Calculated properties

compound & symmetry & case & measured & functional & remark & result \\
\hline
cubic FeAu$_7$ & Im$\bar{3}$m & - & - & DFT (PBEsol) & - & total magnetic moment per atom 0.41 μB/atom \\
Pb2Sn8Se5Te5 & Cm & - & - & PET-MAD-S 1.6 (machine-learned potential) & without LO-TO splitting & highest optical phonon frequency at Γ 144 1/cm \\
tetragonal PdGa$_2$ & I4/mcm & - & - & DFT (PBE) & - & near-Fermi-level density of states (DOS, window half-width ≈ 0.2 eV) 0.400 states/eV per atom \\
rhombohedral KNbO$_3$ & - & uniaxially strained by -1.6% along [11$\bar{2}$0] & - & HSE06@PBE & - & computed min. direct gap 4.816 eV \\
TiSiC2 & P63mc & - & - & DFT (PBEsol) & - & computed min. direct gap 0.985 eV \\
trigonal ScGe$_2$GaTe$_5$ & P3m1 & - & - & DFT (r2SCAN) & - & near-Fermi-level density of states (DOS, window half-width ≈ 0.2 eV) 0.383 states/eV per atom \\
tetragonal CaMnSi & P4/nmm & +1.5% strain along the [001] axis, no transverse cell relaxation & unstrained CaMnSi (P4/nmm): ordered moment = 3.27 μB (powder, for Mn, neutron diffraction) & revPBE & - & near-Fermi-level density of states (DOS, window half-width ≈ 0.2 eV) 0.661 states/eV per atom; spin polarization around the Fermi energy -33.31 %; max. atomic spin moment m$_s$ 2.487 Bohr magnetons \\
ZnGa2SiO6 & I4/m & - & - & PBE0@PBE & - & computed min. direct gap 2.990 eV \\
HfSSe & - & two-dimensional crystal & - & HSEsol & doubtful & EA 4.84 eV \\
double perovskite Rb$_2$AgSbCl$_6$ & - & biaxial ε$_∥$ = -1.2%, (111) plane & - & DFT (PBEsol) & - & computed VBM–CBM gap 1.03 eV \\
tetragonal La$_2$RuAlO$_6$ & P4/mmm & - & - & DFT (PBE) & doubtful: it includes the strain energy of another functional's geometry & formation energy -2.53 eV/atom \\
tetragonal InGa$_2$NSb$_2$ & I$\bar{4}$m2 & - & - & DFT (PBEsol) & - & average volume per atom 23.3 Å3/atom \\
monoclinic WMo$_3$O$_{12}$ & Pm & shear strain of +1.8% between the [100] and [001] directions & - & rev-vdW-DF2 & - & E$_{strain}$ 0.506 meV atom⁻¹; shear stress 0.686 GPa \\
hexagonal Sr$_3$Ir$_2$MnO$_9$ & P6$_3$mc & - & - & DFT (r2SCAN) & - & max. atomic spin moment m$_s$ 3.830 Bohr magnetons \\
orthorhombic CaZnAsI & Pmm2 & - & - & DFT (PBE) & without LO-TO splitting & highest optical phonon frequency at Γ 273 1/cm \\
HfZrO4 & P21 & - & - & DFT (PBEsol) & - & calculated density 8.307 g/cc; average nearest-neighbor distance 2.064 Å; lattice constant a 5.035 Å; unit-cell edge length b 5.056 Å; c 5.241 Å; β (conventional cell) 90.02 ° \\
wurtzite SiC & - & uniaxially strained by -0.5% along [0001] & - & WC & - & softest optical mode frequency at q = 0 (negative if unstable) 253.7 1/cm \\
MnFe2Pd4Ni5 & Pmm2 & +2.4% biaxial strain in the (100) plane & - & WC & - & total magnetic moment per atom 1.17 μB/atom \\
orthorhombic Hf$_2$NiCu & Amm2 & biaxial ε$_∥$ = -0.8%, (010) plane & - & DFT (PBE) & - & near-Fermi-level density of states (DOS, window half-width ≈ 0.2 eV) 0.978 states/eV per atom; average band velocity magnitude at E$_F$ 2.266 10⁵ m/s \\
GeO & - & sheet & - & DFT (r2SCAN) & - & electron band mass 0.65 m_0 \\
rhombohedral MoSeTe & R3m & biaxial ε$_∥$ = -2.4%, (0001) plane & - & optB86b-vdW & - & computed min. direct gap 1.350 eV \\
ZrCr3N4 & R-3m & - & - & SevenNet-l3i5 (machine-learned potential) & - & formation energy -0.72 eV/atom \\
orthorhombic ScTaO$_4$ & Cmc2$_1$ & - & - & MACE-MPA-0 (machine-learned potential) & without LO-TO splitting & highest optical phonon frequency at Γ 956 1/cm \\
monoclinic Hg$_2$SO$_4$ & P2/c & -3% (001) biaxial strain, out-of-plane dimension fixed & - & PBE0@PBE & - & computed VBM–CBM gap 4.01 eV \\
orthorhombic Co$_2$Pt$_3$PdSi$_3$ & Amm2 & uniaxially strained by +1.5% along [100] & - & PET-OMat-S (machine-learned potential) & - & average volume per atom 13.9 Å3/atom \\
rhombohedral Zn$_2$SnSiO$_6$ & R3 & - & - & PBE+D3(BJ) & - & electron band mass 0.25 m_0 \\
rhombohedral MgHgS$_2$ & R3m & biaxial ε$_∥$ = -1.5%, (0001) plane & - & DFT (PBEsol) & - & softest optical mode frequency at q = 0 (negative if unstable) 41.60 1/cm \\
tetragonal MnCo$_4$Ni$_3$ & P$\bar{4}$m2 & uniaxially strained by -1% along [001] & - & DFT (PBE) & - & strain averaged over the two transverse directions 0.411 % \\
orthorhombic PdAuSn$_4$Sb$_4$ & C222 & - & - & DFT (PBEsol) & - & longest Au–neighbour distance in the first coordination sphere 2.903 Å \\
Ga4PAs3 & Pc & - & GaP0.25As0.75 (alloy, F-43m): electron mass = 0.15 m_e (5.7e+18 carriers per cm³, 300 K, n-type, reflectivity and Faraday rotation) & r²SCAN+rVV10 & - & electron band mass 0.08 m_0 \\
SiMo4Ge7 & Pm & +1% biaxial strain in the (001) plane & - & DFT (PBEsol) & - & longest Si–neighbour distance in the first coordination sphere 2.675 Å; lattice strain Δd/d$_0$ of the (001) planes -0.509 % \\
orthorhombic IrCu$_3$Al$_8$ & C222 & biaxial ε$_∥$ = +1%, (001) plane & - & DFT (r2SCAN) & - & near-Fermi-level density of states (DOS, window half-width ≈ 0.4 eV) 0.363 states/eV per atom; mean biaxial stress (tension positive) 1.982 GPa \\